Calculated properties

Q: What does PBE give for InYN₂ [C2/m]?
A: The average volume per atom is 14.0 Å³/atom.

Task: estimate the MEAM (force field) result for hcp Al (-2.4% biaxial strain in the (0001) plane, other dimensions held).
Answer: lowest optical-branch frequency at the BZ center (negative for an imaginary mode) 123.3 1/cm

Q: What does PET-OMat-S (machine-learned potential) give for β-HgS?
A: The average volume per atom is 27.0 Å³/atom.
Experiment gives HgS (F-43m) a volume of 25.05 Å³/atom (diffraction).

Task: estimate the PBEsol result for Nb₂O₂F₃ [C2/c] (+2% biaxial strain in the (001) plane).
Answer: ΔE vs. the undeformed cell 5.485 meV/atom and mean in-plane stress (negative in compression) 3.584 GPa

Q: What does revPBE give for ReCu [P4/mmm]?
A: The computed band gap is 0.00 eV.

Q: What does rev-vdW-DF2 give for TaReS4 [P-6m2] (at 2 GPa)?
A: The density of states within about 0.2 eV of the Fermi energy is 0.756 states/eV per atom.

Task: estimate the PET-MAD-S 1.6 (machine-learned potential) result for TaSi₅C₂Ge₄ [Pm] (remark: without LO-TO splitting).
Answer: highest-frequency Γ mode without LO–TO splitting 901 1/cm

Q: What does SevenNet-0 (machine-learned potential) give for a sheet of SnS (on the lattice of SnSe) (remark: without LO-TO splitting)?
A: The highest-frequency Γ mode without LO–TO splitting is 251 1/cm.

Task: estimate the PBEsol result for B1 TiC (-0.75% biaxial strain in the (001) plane).
Answer: average volume per atom 9.8 Å³/atom
Experimentally, unstrained TiC (Fm-3m) has a volume of 10.13 Å³/atom (diffraction).

Q: What does PET-OMat-S (machine-learned potential) give for ZrMoMn2Ru4 [R-3m] (+1.5% biaxial strain in the (0001) plane)?
A: The average volume per atom is 15.3 Å³/atom.

Q: What does r2SCAN+SOC give for HgGeSb₂ [R3m]?
A: The density of states within about 0.2 eV of the Fermi energy is 0.268 states/eV per atom.

Task: estimate the SevenNet-0+D3(BJ) (machine-learned potential) result for ordered WSe₁.₂₅Te₀.₇₅ [Cm] (+2.4% biaxial strain in the (100) plane, other dimensions held).
Answer: ΔE vs. the undeformed cell 15.42 meV/atom and mean in-plane stress (negative in compression) 4.453 GPa

Q: What does LDA give for Ir2Co5Ni [C2/m] (+1.6% uniaxial strain along [100])?
A: The magnetization M is 0.98 Bohr magnetons per atom.

Task: estimate the PBE+U result for a sheet of Bi₂MnTe₄.
Answer: CBM depth below vacuum 3.90 eV

Q: What does PBE give for Al₄B₃P₇ [Cm] (+1% biaxial strain in the (001) plane)?
A: The computed minimum direct energy gap is 1.029 eV.

Q: What does PBEsol give for a sheet of Sn₂VS₆ (+1% biaxial strain in its plane) (remark: doubtful)?
A: The average nearest-neighbor distance is 2.440 Å, the vertical distance between the top and bottom atoms is 3.015 Å, the minimum first-shell distance around S is 2.333 Å and the longest center-to-vertex distance in the S coordination polyhedron is 2.624 Å.

Task: estimate the PBE result for ordered NiGe₀.₂₅Si₀.₇₅ [R3] (+0.5% biaxial strain in the (0001) plane).
Answer: strain component in the direction normal to (0001) -0.546 %

Q: What does SevenNet-0+D3(BJ) (machine-learned potential) give for Al3As2Sb [P3m1] (+1% biaxial strain in the (0001) plane) (remark: without LO-TO splitting)?
A: The highest-frequency Γ mode without LO–TO splitting is 337 1/cm.

Q: What does PBEsol give for CaCu5-type Ni₅La?
A: The magnetization M is 0.21 Bohr magnetons per atom.

Q: What does PBEsol give for Cd₃Se₂Te [Cmc2₁] (-2.4% uniaxial strain along [100])?
A: The a-axis length is 12.87 Å, the length of lattice vector b is 7.690 Å, the c-axis length is 7.222 Å, the density is 5.787 g/cc, the average nearest-neighbor distance is 2.655 Å and the minimum first-shell distance around Te is 2.791 Å.

Task: estimate the LDA result for WMgSr₂O₆ [I4/m] (+1.6% uniaxial strain along [001]).
Answer: computed band gap 3.02 eV
Experiment gives unstrained WMgSr2O6 (I4/m) a band gap of 3.6 eV (powder, diffuse reflectance).

Task: estimate the PBEsol result for HfSnGe₂ [P4̄m2] (remark: doubtful).
Answer: density of states within about 0.2 eV of the Fermi energy 0.217 states/eV per atom

Q: What does PBE give for Al₂CoIr [P4/mmm]?
A: The density of states within about 0.2 eV of the Fermi energy is 0.274 states/eV per atom, the mean Fermi speed is 4.651 10⁵ m/s, the spin polarization P close to the Fermi level is 29.25 % and the highest spin magnetic moment among all atomic sites is 0.364 μ_B.

Task: estimate the PBE+U result for Co₃AsO₇ [R3m].
Answer: ΔHf -1.35 eV atom⁻¹